Simulation summary

| Crystal | Space group | Case | observed | Method | Remark | Volume [Å³ per atom] |
|---|---|---|---|---|---|---|
| TaZnGe2 | P4/mmm | - | - | PET-OMAD-S (machine-learned potential) | - | 16 |
| delafossite CuAlO2 | R-3m | uniaxial strain ∥ [0001]: -2% | unstrained CuAlO2 (R-3m): volume = 10.04 Å³/atom (diffraction) | AM05 | - | 10 |
| Mg2ZnN2 | I4/mmm | -3.6% (100) biaxial strain | - | SevenNet-l3i5+D3(BJ) (machine-learned potential) | - | 11 |
| SrMgAg2 | R-3m | - | - | MACE-MPA-0 (machine-learned potential) | - | 27 |
| Rb2CdF2I2 | I4/mmm | - | - | SOGGA | - | 28 |
| Ge2PtSe6 | C2/m | - | - | rVV10 | - | 23 |
| BaMgO2 | P4/mmm | - | - | PBEsol | - | 16 |
| Hg2AuCu | P4/mmm | - | - | HSE06 | - | 18 |
| Ba2Sr3Pd | Immm | -1.6% (001) biaxial strain | - | PBEsol | - | 46 |
| BaSiF6 | R-3m | +3% uniaxial strain along [0001] | unstrained BaSiF6 (R-3m): volume = 13.08 Å³/atom (diffraction) | r2SCAN | - | 13 |
| CsGaS2 | C2 | - | CsGaS2 (C2/c): volume = 30.83 Å³/atom (diffraction) | LDA | doubtful | 31 |
| BaReN3 | Cmcm | - | - | PBEsol | - | 16 |
| BaMgPF | P4/nmm | - | - | PBEsol | - | 21 |
| Cu2CdZrS2Se2 | Fmm2 | - | - | HISS | - | 23 |
| ordered W0.5Mo0.5Ru | I4/mmm | - | - | LAK | - | 15 |
| C15 TiCo2 | Fd-3m | - | volume = 12.55 Å³/atom (diffraction) | AM05 | - | 12 |
| BiAlF6 | R-3 | - | - | vdW-DF3-opt2 | doubtful: it relaxed to a cell whose proportions differ from the given one's by over 8% | 14 |
| ordered AlAs0.5Sb0.5 | R-3m | - | - | r2SCAN | - | 21 |
| Ca3Cd2P4 | C2/m | - | - | SevenNet-0 (machine-learned potential) | - | 23 |
| CN6O | Pnma | at 2 GPa | CN6O (Pnma) at ambient pressure: volume = 13.58 Å³/atom (150 K, diffraction) | HSE06+D3(BJ) | - | 12 |
| Al4BiSb3 | I4mm | - | - | r²SCAN+D3(BJ) | - | 28 |
| Ca2RuH6 | Fm-3m | - | - | r²SCAN+D3(BJ) | - | 10 |
| KPt2P2 | I4/mmm | - | - | PBEsol | - | 21 |
| CaAuP | P63/mmc | - | volume = 20.47 Å³/atom (diffraction) | PET-OMAD-S (machine-learned potential) | - | 20 |
| PdAuAgIn | I-4m2 | -3.6% (100) biaxial strain | - | r²SCAN+SOC | - | 17 |
| AgHg2GaTe4 | I-42m | - | - | WC | - | 33 |
| K2CaCdSb2 | P-4m2 | - | - | r2SCAN | - | 35 |
| Cu2GaScTe4 | I-4 | - | - | r2SCAN | - | 29 |
| InSe | Pnnm | - | - | PET-OMAD-S (machine-learned potential) | doubtful: it relaxed to a cell whose proportions differ from the given one's by over 8% | 26 |
| AgCu2Al4 | I4/mmm | - | - | r2SCAN | - | 15 |
| ordered ZnSnSe0.5Te1.5 | R3m | - | - | r2SCAN | - | 26 |
| Sn2GePb5 | P3m1 | - | - | HSE06 | - | 37 |